Simulation summary

Within DFT (r2SCAN), AuAsS4 [C2/c] is found to have a volume of 25 Å³/atom.
Within DFT (PBEsol), Nb2CoIrNi8 [P-4m2] (+0.8% uniaxial strain along [100]) is found to have a volume of 12 Å³/atom.
K$_2$InScI$_6$ [R3] was studied in PET-OMAD-S (machine-learned potential), where its volume equals 42 Å³/atom.
Mg$_2$LaBiO$_6$ [R3] was studied in MACE-MPA-0 (machine-learned potential), where its volume equals 13 Å³/atom.
Nb$_2$Pd$_2$GeSi [Pmc2$_1$] was studied in HSEsol, where its volume equals 15 Å³/atom.
CoRuAs [F$\bar{4}$3m] was studied in WC, where its volume equals 14 Å³/atom.
Sr$_2$LuSbO$_6$ [C2/m] was studied in DFT (r2SCAN), where its volume equals 14 Å³/atom.
Within DFT (r2SCAN), MoCo$_3$Si$_5$ [P3m1] is found to have a volume of 13 Å³/atom.
triclinic Sn4Cd4SeSTe6 [No. 2] was studied in DFT (r2SCAN), where its volume equals 29 Å³/atom.
Within SevenNet-0 (machine-learned potential), NbRh$_2$Cu$_3$Al$_2$ [P3m1] is found to have a volume of 15 Å³/atom.
P [R-3m] was studied in r²SCAN+D3(BJ), where its volume equals 18 Å³/atom. As measured, P (Cmce) has a volume of 19.03 Å³/atom (293 K, diffraction).
Within DFT (r2SCAN), Ta$_2$MoO$_8$ [Cmm2] ((100)-plane biaxial strain: +0.8%) is found to have a volume of 14 Å³/atom.
Within OFR2, Ge$_4$Si$_5$C$_3$ [Cm] is found to have a volume of 19 Å³/atom.
C$_{12}$H$_4$Cl$_4$S$_4$ [P2$_1$/c] (at 1 gigapascals) was studied in HSE06+D3(BJ), where its volume equals 14 Å³/atom. Experiment gives C12H4Cl4S4 (P21/c) at ambient pressure a volume of 14.94 Å³/atom (123 K, diffraction).
Within DFT (PBEsol), Ba2BiTaO6 [C2/m] is found to have a volume of 16 Å³/atom.
Within DFT (r2SCAN), LaFeAl$_4$ [Pmma] is found to have a volume of 18 Å³/atom.
Ta$_2$CoAl$_3$ [R$\bar{3}$m] was studied in EAM (force field) (remark: doubtful: it relaxed to a cell whose proportions differ from the given one's by over 8%), where its volume equals 16 Å³/atom.
Co$_3$Cu$_3$Sn$_2$ [Pmmm] (under uniaxial strain of -2% in the [010] direction) was studied in DFT (PBEsol), where its volume equals 13 Å³/atom.
CsFe2As2 [I4/mmm] was studied in PET-OMat-S (machine-learned potential), where its volume equals 22 Å³/atom.
Zn$_4$S$_2$SeTe [Ama2] was studied in DFT (r2SCAN), where its volume equals 22 Å³/atom.
Sr$_2$Cu$_2$CoO$_2$Se$_2$ [I4/mmm] was studied in SevenNet-l3i5 (machine-learned potential), where its volume equals 17 Å³/atom. In experiments on it, the volume is 16.72 Å³/atom (298 K, diffraction).
Within optB88-vdW, CuTa$_2$Sb$_3$ [P$\bar{4}$m2] is found to have a volume of 20 Å³/atom.
MgHgSe2 [Pm] was studied in hybrid DFT (HSE06), where its volume equals 28 Å³/atom.
Co$_3$B$_2$ [Imma] was studied in MACE-MPA-0 (machine-learned potential), where its volume equals 9 Å³/atom.